Computed values

* Al3NiZr2 (#166), (21-31) surface, spin-unpolarized: GGA-PBEsol work function 3.88 eV
* In3CuP2Se2 (#115): r2SCAN+rVV10 bulk modulus 67 GPa
* AgNa4F5 (#71): HSE theoretical least direct gap 4.57 eV
* Bi2AsS2 (#12), temperature: 600, carriers: electrons, doping: 19: r²SCAN ratio of the best axis's peak power factor with electrons at 600 K by AMSET to the worst axis's at that doping 13.3, peak figure of merit with electrons at 600 K for an assumed lattice 0.42, electrons' deformation potential 3.6 eV, electronic permittivity, as AMSET was given it 15.1
* Th3AsN3 (R-3): r²SCAN electronic permittivity by r2SCAN 8.91
* AlSiSe3 (#162): r²SCAN magnetic moment 0.00 μB/atom
* Bi2CaSe4 (#62): G0W0 with spin-orbit coupling theoretical band gap 1.20 eV
* HfAsTe (Immm): r²SCAN (remark: without scattering by electrons; metallic, and in good metals electrons carry most of the heat; the lattice part leaves out scattering by electrons, so may be too high) lattice thermal conductivity along a at 300 K by the Boltzmann equation in r2SCAN 13.28 W/(m K), lattice thermal conductivity along b at 300 K by the Boltzmann equation in r2SCAN 13.92 W/(m K), lattice thermal conductivity along c at 300 K by the Boltzmann equation in r2SCAN 9.72 W/(m K), mean lattice thermal conductivity with one isotope of each element at 300 K by the Boltzmann equation in r2SCAN 12.93 W/(m K), lattice thermal conductivity in r2SCAN at 300 K in the best direction 13.92 W/(m K)
* InCa2N (#63): isotropic Eliashberg theory in PBEsol superconducting temperature by isotropic Eliashberg theory 1.6 K [experiment: superconducting temperature 0.6 K (from the heat capacity's jump, on a polycrystal)]
* GaCoZr (#189): r²SCAN bulk modulus 144 GPa
* GaCo4Fe2Si (#123): GGA-PBEsol phonon-limited resistivity at 300 K along the best direction 6.46 μΩ cm, mean spin polarisation of a current that phonons alone scatter 77 %, size of the mean spin polarisation of a current that phonons alone scatter 77 %, largest spin polarisation along any direction of a current that phonons alone scatter 77 %
* Cd2ZnSe3 (Imm2): TASK theoretical excess of the least direct gap over the band gap in TASK 0.00 eV
* V3TiSrO10 (#2): r2SCAN+U theoretical band gap 1.37 eV
* Cu2HgSiTe2Se2 (Fmm2): r2SCAN+rVV10 lattice thermal conductivity along a at 300 K by the Boltzmann equation in r2SCAN 0.99 W/(m K), lattice thermal conductivity along b at 300 K by the Boltzmann equation in r2SCAN 1.05 W/(m K), lattice thermal conductivity along c at 300 K by the Boltzmann equation in r2SCAN 0.76 W/(m K), free path beyond which half of the heat is carried at 300 K by the Boltzmann equation in r2SCAN 7.7 nm, mean lattice thermal conductivity with one isotope of each element at 300 K by the Boltzmann equation in r2SCAN 0.95 W/(m K), share of the heat-carrying phonons' scattering that is by four-phonon collisions at 300 K by the Boltzmann equation in r2SCAN 31.5 %
* wurtzite zinc selenide (#186), start: r²SCAN: GW (G₀W₀@r2SCAN) theoretical band gap 2.70 eV [experiment: band gap 2.8 eV (wurtzite)]
* Al5O6(BO3) (Cmc21): B3LYP theoretical band gap 7.05 eV
* V6Fe4Mg3O24 (#2): r2SCAN+U magnetic moment 0.00 μB/atom
* Li3Nb3TeO12 (R3): r²SCAN magnetic moment 0.00 μB/atom
* CaSiO3 (Imma): r²SCAN formation energy -3.08 eV/atom [experiment: CaSiO3 (P-1): formation enthalpy -1635 kJ/mol (298 K, Kubaschewski's thermochemical tables)]
* Al2Ca5As6 (#55): HSE theoretical least direct gap 0.95 eV
* Ba3Fe2O6 (I4/mmm): r2SCAN+U shear modulus 49 GPa, Young's modulus 127 GPa
* GaZn3AgS5 (#1): r²SCAN formation energy -0.83 eV/atom
* GdTiSbO6 (P312): r²SCAN shear modulus 70 GPa, Young's modulus 184 GPa
* OsScGe (#189): r²SCAN volume 16.1 Å³/atom